Calculated properties

We ran PET-OMat-S (machine-learned potential) on ZnPb4S3Se2 (I4mm) (remark: without LO-TO splitting) and found that its highest zone-center phonon frequency is 238 cm⁻¹.
We ran HISS on KHI2 (R-3m) (remark: without LO-TO splitting) and found that its highest zone-center phonon frequency is 597 cm⁻¹.
When BiPbAg4 (F-43m) is calculated with SevenNet-l3i5 (machine-learned potential) (remark: without LO-TO splitting), the highest zone-center phonon frequency is 184 cm⁻¹.
We ran SevenNet-l3i5 (machine-learned potential) on L12-ordered Cu3Ag (remark: without LO-TO splitting) and found that its highest zone-center phonon frequency is 214 cm⁻¹.
When CeSi2 (I41/amd) is calculated with r2SCAN (remark: without LO-TO splitting), the highest zone-center phonon frequency is 418 cm⁻¹.
When Na2FeC5N6H4O3 (Pnnm) ((001) biaxial strain, ε_∥ = -3%, ε_⊥ = 0) is calculated with PBEsol (remark: without LO-TO splitting), the highest zone-center phonon frequency is 3662 cm⁻¹. In experiments on unstrained Na2FeC5N6H4O3 (Pnnm), the highest zone-centre phonon is 3630 cm⁻¹ (FTIR).
We ran SevenNet-l3i5 (machine-learned potential) on ZnBa3P2O (P4/mmm) (remark: without LO-TO splitting) and found that its highest zone-center phonon frequency is 396 cm⁻¹.
When Cu5NiMn4 (P3m1) is calculated with MACE-MPA-0 (machine-learned potential) (remark: not the ground state; without LO-TO splitting), the highest zone-center phonon frequency is 236 cm⁻¹.
We ran PET-MAD-S 1.6 (machine-learned potential) on Al3Au3Zr2Sc (Amm2) (remark: without LO-TO splitting) and found that its highest zone-center phonon frequency is 318 cm⁻¹.
When WCr10 (C2/m) is calculated with PBEsol (remark: without LO-TO splitting), the highest zone-center phonon frequency is 355 cm⁻¹.
We ran PBEsol on LiZrRhPb (F-43m) (remark: without LO-TO splitting) and found that its highest zone-center phonon frequency is 369 cm⁻¹.
We ran PBEsol on Zn4Ag5Nb (P4/mmm) (remark: without LO-TO splitting) and found that its highest zone-center phonon frequency is 194 cm⁻¹.
When PbMgCs2 (Cmcm) is calculated with PBEsol (remark: without LO-TO splitting), the highest zone-center phonon frequency is 274 cm⁻¹.
When MoRh2Al5 (Cm) is calculated with PET-OMAD-S (machine-learned potential) (remark: without LO-TO splitting), the highest zone-center phonon frequency is 412 cm⁻¹.
When Ir2Sc4Mg (R-3m) is calculated with MACE-MPA-0 (machine-learned potential) (remark: without LO-TO splitting), the highest zone-center phonon frequency is 287 cm⁻¹.
When Al5CuIrMo (P3m1) is calculated with PET-OMat-S (machine-learned potential) (remark: without LO-TO splitting), the highest zone-center phonon frequency is 375 cm⁻¹.
We ran SevenNet-0 (machine-learned potential) on AgZnSb (P63mc) (remark: doubtful: it relaxed to a cell whose proportions differ from the given one's by over 8%; without LO-TO splitting) and found that its highest zone-center phonon frequency is 140 cm⁻¹.
We ran r2SCAN on tetragonal TlSe (I4/mcm) (remark: without LO-TO splitting) and found that its highest zone-center phonon frequency is 194 cm⁻¹.
When Al5InPSb5 (P3m1) is calculated with PBEsol (remark: without LO-TO splitting), the highest zone-center phonon frequency is 414 cm⁻¹.
When Os2TaMg (P4/mmm) is calculated with HSE06 (remark: without LO-TO splitting), the highest zone-center phonon frequency is 353 cm⁻¹.
We ran EAM (force field) on AlCo4Ta3 (P4/mmm) (remark: without LO-TO splitting) and found that its highest zone-center phonon frequency is 317 cm⁻¹.
When MgPd2Ag (F-43m) is calculated with PBEsol (remark: without LO-TO splitting), the highest zone-center phonon frequency is 247 cm⁻¹.
When CoRhV2 (P4/mmm) is calculated with PET-OMat-S (machine-learned potential) (remark: without LO-TO splitting), the highest zone-center phonon frequency is 285 cm⁻¹.
When Mo10CuNiAl4 (I-42m) is calculated with SevenNet-0 (machine-learned potential) (remark: without LO-TO splitting), the highest zone-center phonon frequency is 322 cm⁻¹.